1. Hf3HF11 (space group P1): r2SCAN atomic volume 11.9 Å³ per atom
2. TlTa$_{2}$S$_{4}$ (space group R$\bar{3}$m, no. 166): r2SCAN+rVV10 atomic volume 20.8 Å³ per atom
3. CaF2-type NiSi$_{2}$: r2SCAN atomic volume 13.0 Å³ per atom [expt.: volume 13.17 Å³/atom (diffraction)]
4. Ta$_{3}$MoNi$_{4}$Si$_{4}$ (space group Pm, no. 6): r2SCAN atomic volume 13.1 Å³ per atom
5. GaCrF$_{6}$ (space group R$\bar{3}$, no. 148): r2SCAN+U atomic volume 11.6 Å³ per atom
6. GaAlGeO$_{5}$ (space group C2/m, no. 12): HSE06 atomic volume 11.0 Å³ per atom
7. BaCd$_{2}$I$_{2}$Br$_{4}$ (space group I4/mmm, no. 139): r2SCAN+rVV10 atomic volume 33.3 Å³ per atom
8. LaBiTa$_{2}$O$_{8}$ (space group C2, no. 5): r2SCAN+rVV10 atomic volume 13.3 Å³ per atom